Task: estimate the rev-vdW-DF2 result for In2BP3O12 (P63/m).
Answer: ΔHf -2.18 eV atom⁻¹

Q: What does rVV10 give for NiWO4 (P2/c)?
A: The spin moment per Ni atom is 1.51 μB.
Experiment gives it an ordered moment of 2.25 μB (single crystal, for Ni, single-crystal neutron diffraction).

Q: What does BEEF-vdW give for half-Heusler DyNiSb?
A: The cell parameter a is 6.383 Å.
In the lab, it shows a = 6.298 Å (MgAgAs type (half-Heusler)).

Q: What does PBEsol give for barium nickel tantalate (P-3m1)?
A: The spin moment per Ni atom is 1.58 μB.

Q: What does PBE+D3 give for dicalcium nitride (R-3m)?
A: The incompressibility is 38 GPa.
When it is measured, the bulk modulus is 48.9 GPa (powder, synchrotron XRD in a diamond anvil cell without pressure medium).

Task: estimate the PBE0 result for half-Heusler HfPtSn.
Answer: calculated energy band gap 1.87 eV

Task: estimate the revPBE result for Nd10OSe14 (I41/acd).
Answer: cell parameter a 15.873 Å and lattice parameter c 21.004 Å
Experiment gives it a = 15.598, c = 20.629 Å (293 K, diffraction).

Task: estimate the HSEsol result for MAX-phase Ti2GeC.
Answer: ΔHf -0.96 eV atom⁻¹

Q: What does r2SCAN give for Ni31Si12 (P321)?
A: The ΔHf is -0.47 eV atom⁻¹.
As measured, it has a formation enthalpy of -1850 kJ/mol.

Task: estimate the PBE+D3 result for LaTi2Al20 (Fd-3m).
Answer: ΔHf -0.24 eV atom⁻¹

Q: What does r2SCAN+D3 give for rock-salt ZrC (Fm-3m)?
A: The incompressibility is 235 GPa.
As measured, it has a bulk modulus of 214.2 GPa (NaCl type (B1), 298 K, porous sample, density 6.118 g/cm3).

Task: estimate the r2SCAN-L result for TlCuSe2 (I-42d).
Answer: cell parameter a 5.930 Å and lattice parameter c 11.935 Å
In experiments on it, a = 5.844, c = 11.65 Å (chalcopyrite, L.T., 298 K).

Q: What does BLYP give for modified-fluorite ruthenium(IV) oxide?
A: The volume is 10.0 Å^3/atom.
In experiments on RuO2 (P42/mnm), the volume is 10.45 Å³/atom (diffraction).

Task: estimate the PBE+D3 result for aluminium chloride (C2/m).
Answer: volume 22.5 Å^3/atom
As measured, AlCl3 (C2/m) has a volume of 22.09 Å³/atom (diffraction).

Q: What does revPBE give for half-Heusler MnIrSn (remark: in its own antiferromagnetic order)?
A: The net magnetization is 0.00 μB per atom.

Task: estimate the optB86b-vdW result for chalcopyrite copper indium sulfide (I-42d).
Answer: ΔHf -0.52 eV atom⁻¹
Experiment gives it a formation enthalpy of -222 kJ/mol (give or take 0.034, from 902 to 1,110 K, by Knudsen-cell mass spectrometry).

Task: estimate the RPBE result for lithium nickel phosphate (Pnma).
Answer: spin moment per Ni atom 1.59 μB
In experiments on it, the ordered moment is 2.2 μB (olivine, for Ni).

Task: estimate the PBE result for La3CuGeSe7 (P63).
Answer: calculated energy band gap 1.19 eV
In the lab, it shows a band gap of 2.0 eV (hexagonal, approximate value).

Q: What does HSE06 give for wurtzite aluminum nitride?
A: The stiffness matrix element C33 is 380 GPa, the stiffness matrix element C44 is 123 GPa and the stiffness matrix element C66 is 133 GPa.
In the lab, it shows a C33 of 395 GPa (hexagonal, single crystal, 298 K), a C44 of 118 GPa and a C66 of 135 GPa (wurtzite, 300 K, obtained as (C11-C12)/2).

Q: What does SCAN give for zinc-blende aluminum phosphide?
A: The cell parameter a is 5.469 Å.
In the lab, it shows a = 5.44 Å (zincblende).

Q: What does r2SCAN give for Ti3AlC2 (P63/mmc)?
A: The incompressibility is 167 GPa.
When Ti3AlC2 (P63/mmc) is measured, the bulk modulus is 165 GPa (sound velocities).

Task: estimate the RPBE result for orthorhombic tin monosulfide (Pnma).
Answer: electronic part of the relative permittivity (εel) 9.09
Experimentally, it has an electronic permittivity of 19 (single crystal, along b, 300 K, oscillator fit to polarised far-infrared reflectivity).

Q: What does rVV10 give for TiNiSb (F-43m)?
A: The net magnetization is 0.00 μB per atom.

Task: estimate the r2SCAN+D4 result for rock-salt EuTe (Fm-3m).
Answer: volume 34.8 Å^3/atom
Experiment gives it a volume of 35.68 Å³/atom (diffraction).

Q: What does PBEsol, Reuss's bound, as under hydrostatic pressure give for manganese metasilicate clinopyroxene?
A: The incompressibility is 67 GPa.
Measurements on it find a bulk modulus of 102 GPa (clinopyroxene P21/c).

Q: What does r2SCAN give for zinc telluride (F-43m)?
A: The cell parameter a is 6.118 Å.
In the lab, ZnTe (F-43m) shows a = 6.104 Å (zincblende, 298 K).

Q: What does r2SCAN0 give for rock-salt silver chloride (Fm-3m)?
A: The electronic part of the relative permittivity (εel) is 3.91.
In the lab, it shows an electronic permittivity of 4 (table mostly at 300 K).

Task: estimate the revPBE+D3 result for MnSO4 (Cmcm) (remark: D3 may have made this false).
Answer: cell parameter a 5.346 Å, b 8.025 Å and lattice parameter c 6.759 Å
Experimentally, MnSO4 (Cmcm) has a = 5.267, b = 8.046, c = 6.848 Å (diffraction, on the paper's own axes).

Task: estimate the MS2 result for yttrium chloride (C2/m).
Answer: volume 33.0 Å^3/atom
Experiment gives YCl3 (C2/m) a volume of 31.05 Å³/atom (diffraction).

Task: estimate the PBE+D3 result for K4Ge(P2S6)2 (C2/c).
Answer: cell parameter a 11.892 Å, b 7.727 Å, lattice parameter c 23.140 Å and beta 99.58 °

Q: What does AM05 give for antimony(V) oxide (C2/c)?
A: The volume is 11.7 Å^3/atom.
Experimentally, it has a volume of 11.37 Å³/atom (diffraction).

Q: What does revPBE give for layered LCO (R-3m)?
A: The volume is 8.4 Å^3/atom.
In the lab, it shows a volume of 8.04 Å³/atom (298 K, diffraction).